Computed values

Formula; Symmetry; Case; Theory; Result; experiment
SnGe3HfSiN8; Pm, monoclinic; -; PBE0@PBE; theoretical band gap 3.4 eV; -
NiCl2 (nickel chloride); -; sheet; GGA-PBEsol; theoretical band gap 1.0 eV; -
TaVS5; Amm2, orthorhombic; using the TaNbS5 cell parameters; GGA-PBEsol; net magnetization 0.1 μB/atom; -
AuAlO2; R3m, rhombohedral; pressure: 4.5 GPa; PBE+D3(BJ); theoretical band gap 0.0 eV; -
PdNiGe2; Pmn21; +0.5% uniaxial strain along [001]; GGA-PBE; cell volume per atom 15 Å³/atom; -
InVP2Cl2; Pm; +1% biaxial strain in the (100) plane; rev-vdW-DF2; net magnetization 0.3 μB/atom; -
cubic KCdF3; Pm-3m; -; GGA-PBEsol; cell volume per atom 17 Å³/atom; KCdF3 (Pnma): volume 16.13 Å³/atom (diffraction)
Ti2GeSi3; C222, orthorhombic; +0.75% uniaxial deformation along [001]; PET-OMAD-S (machine-learned potential); cell volume per atom 14 Å³/atom; -